Q: What does r2SCAN give for Pt8Cu2ZnHg [I4/mmm]?
A: The wavenumber of the lowest-lying optical phonon at the Brillouin zone centre (negative if imaginary) is 46.88 cm-1.

Task: estimate the PBEsol+D3(BJ)-ATM result for rhombohedral AuAgCl₆ [R-3, #148] (biaxial ε_∥ = -1%, (0001) plane).
Answer: mean atomic volume 21.9 Å³ per atom

Task: estimate the r2SCAN result for Ti2RhPtGa2 [P-6m2].
Answer: wavenumber of the lowest-lying optical phonon at the Brillouin zone centre (negative if imaginary) 58.42 cm-1

Q: What does PBEsol give for orthorhombic yttrium tantalate [Cmc2₁, #36]?
A: The B_0 is 108 GPa.

Q: What does MS0 give for orthorhombic ScIr₂RhB₂ [Cmmm, #65] (remark: doubtful: it includes the strain energy of another functional's geometry)?
A: The E_f is -0.63 eV atom⁻¹.

Task: estimate the PBEsol result for orthorhombic Ca₆PtAg [Amm2, #38] (+1.5% uniaxial strain parallel to [010]).
Answer: mean atomic volume 31.1 Å³ per atom

Q: What does PET-OMAD-S (machine-learned potential) give for tetragonal La₂AgAl₇ [P4mm, #99] (remark: without LO-TO splitting)?
A: The highest phonon wavenumber at q = 0 (without LO–TO splitting) is 393 cm-1.

Q: What does DD-RSH-CAM give for alpha-germanium monosulfide (strained +3% in shear between [010] and [100])?
A: The calculated lowest direct bandgap is 1.773 eV.
Experimentally, unstrained GeS (Pnma) has a smallest direct gap of 1.6 eV (single crystal, room-temperature absorption).

Q: What does MS-B86bl give for rhombohedral Lu₂BiSbO₆ [R3, #146] (biaxial ε_∥ = -1%, (0001) plane)?
A: The mean atomic volume is 17.0 Å³ per atom.

Q: What does MACE-MPA-0 (machine-learned potential) give for orthorhombic LiPr₂O₃H [Immm, #71]?
A: The mean atomic volume is 12.1 Å³ per atom.

Task: estimate the HSE06 result for trigonal Ni₉InSb₂ [P-3m1, #164].
Answer: mean atomic volume 12.5 Å³ per atom

Q: What does PBEsol give for triclinic BaAu₂SiS₃Se [P1, #1]?
A: The mean atomic volume is 24.2 Å³ per atom.

Task: estimate the PBEsol result for Ca4AgAu3P4 [Imm2].
Answer: E_f -0.89 eV atom⁻¹

Task: estimate the PBEsol result for trigonal In₂AlN₂As [P3m1, #156].
Answer: mean atomic volume 17.3 Å³ per atom

Task: estimate the AM05 result for hexagonal Zr₄AsC₂S [P-6m2, #187].
Answer: calculated bandgap 0.00 eV

Task: estimate the mBEEF result for monoclinic CeZrPd₂Sb₂ [C2/m, #12].
Answer: magnetic moment per atom 0.00 μB/atom